Computed values

According to DFT-r2SCAN, a (11-23) slab of hP16-B3W (P6_3/mmc) has a surface formation energy of 3.26 J/m^2.
According to DFT-r2SCAN, GdKO2 (R-3m) has a net magnetic moment μ of 0.00 μB per atom.
At the DFT-r2SCAN level, a (11-20) slab of Al6Cu7InO14 (P6_3/m) shows an ionization potential (IP) of 4.68 eV.
At the DFT-r2SCAN level, an O_i center in Ba2Fe3LaO8 (P4/mmm) shows an O binding energy (one added atom) of 1.01 eV, an effective volume of one added oxygen atom of -2.1 Å3, a net cell magnetic moment change ΔM for one added O atom of 0.00 Bohr magnetons and a magnitude of ΔV on incorporation of one O atom of 2.1 Å3.
At the r²SCAN+rVV10 level, a (0001) slab of ClGaS (P-3m1) shows an ionization potential (IP) of 7.97 eV.
According to DFT-r2SCAN, cinnabar-type HgSe has a volume of 27.9 Å3/atom. In experiments on HgSe (F-43m), the volume is 28.07 Å³/atom (diffraction).
At the DFT-r2SCAN level, Ag2GaO3 (P63/mcm) shows a largest local moment of 0.69 Bohr magnetons, a magnetic polarization J of 0.00 T and an energy gain of the FM state over the most stable alternative spin configuration of -13 meV per magnetic atom.
At the DFT-r2SCAN level, a (131) slab of BiCdPdPt (Cmcm) shows a work function Φ of 4.40 eV.
At the DFT-r2SCAN level, CuFS4Zn4 (P2_13) shows a net magnetic moment μ of 0.00 μB per atom.
At the r²SCAN, quasi-harmonic to first order level, LaLuO5Ti (Pnma) shows an average linear CTE at room temperature (r2SCAN) of 8.4 ppm/K, an average linear thermal expansion coefficient from 300 to 1000 K calculated with r2SCAN of 9.5 ppm/K, a thermodynamic Gruneisen parameter γth at room temperature from the r2SCAN meta-GGA of 1.34 and a r2SCAN thermal pressure coefficient at room temperature of 3.10 MPa/K.
At the DFT-r2SCAN level, Al16Mg13 (I-43m) shows a theoretical band-gap energy of 0.00 eV.
According to DFT-r2SCAN, InTe (P6_3/mmc) has a net magnetic moment μ of 0.00 μB per atom.
At the G0W0@r²SCAN level, GeO6PbTe (P312) shows a theoretical G₀W₀ gap of 4.28 eV.
According to HSE06+D3, FH5In3O8Tl (Cm) has a net magnetic moment μ of 0.00 μB per atom.
At the DD-r²SCANH with spin-orbit coupling level, CaCdF6Rb2 (Pmc2_1) shows a DD-r²SCANH direct–fundamental gap difference Eg,dir − Eg of 0.27 eV.
According to r²SCAN+rVV10, Br5Pb2Rb (I4/mcm) has a K0 of 21 GPa.
At the HSEsol level, ordered Mg0.5Hg0.5O (R-3m) shows a theoretical band-gap energy of 3.14 eV.
At the HSE06+D3 level, CdZn3(SeH)Se3Cl (P21/m) shows a ΔHf of -0.74 eV atom⁻¹.
At the DFT-HSE06 level, AlCuMgRb2Te4 (C222) shows a theoretical minimum direct energy gap of 2.40 eV and a theoretical Eg^SOC of 2.21 eV.
According to DFT-r2SCAN, W2Se3S (P63/mmc) has a crystallographic density Dx of 8.34 g cm⁻³, an E_compound − E_competing phases of 1 meV per atom and an E_coh of 5.10 eV atom⁻¹.
According to PET-MAD, by classical dynamics, N2O3Zr3 (P-1) (temperature: 1200) has an average coefficient of linear thermal expansion between 300 K and 1200 K from MD simulations using a universal machine-learning potential of 5.7 ppm/K.
At the r²SCAN+rVV10 level, ordered Bi2Te2.5S0.5 (Cm) shows a crystallographic density Dx of 7.44 g cm⁻³, an E_compound − E_competing phases of 28 meV per atom and an E_coh of 2.85 eV atom⁻¹.
According to DFT-r2SCAN, GaIr3Sc2 (Cmmm) has a net magnetic moment μ of 0.00 μB per atom.
According to r²SCAN+rVV10, Cl4GaNd (I4_1/amd) has a crystallographic density Dx of 3.71 g cm⁻³ and an E_compound − E_competing phases of 135 meV per atom.
According to r²SCAN+U, Co2Mn4O11 (P-1) has an energy gain of the FM state over the most stable alternative spin configuration of -15 meV per magnetic atom.
According to DFT-r2SCAN, As4Hf3NbSi4 (Pmma) has a shear modulus of 91 GPa and a Young's modulus E of 223 GPa.
At the r²SCANh level, B15Cu16MnS32 (P-4) shows a theoretical band-gap energy of 0.00 eV.
At the r²SCAN+rVV10 level, Rb4Lu3BiO8 (P63/mmc) shows a volume of 16.6 Å3/atom.
According to DFT-r2SCAN, AgLaSe (P6_3/mmc) has a volume of 25.1 Å3/atom.
At the DFT-r2SCAN level, a (10-1) slab of S3V2 (P2_1/m) shows an adsorption energy of the undissociated H2 molecule with the r²SCAN meta-GGA of -0.10 eV.
According to the study of adsorption in HSE06+D4 (starting from r²SCAN's structures), a (001) slab of CuNNi5Zn2 (P4/mmm) has a ΔE_ads of N (HSE06-D4) of -1.20 eV, a ΔE_ads of O (HSE06-D4) of -0.51 eV and a ΔE_N* − ΔE_O* at the HSE06-D4 level of -0.69 eV.
At the DFT-r2SCAN level, a (310) slab of B3Pd16 (C2/c) (remark: on (310), C next to Pd, O to B and Pd) shows a r2SCAN final-state (FS) energy of CO2 split into neighbouring adsorbates of -0.97 eV.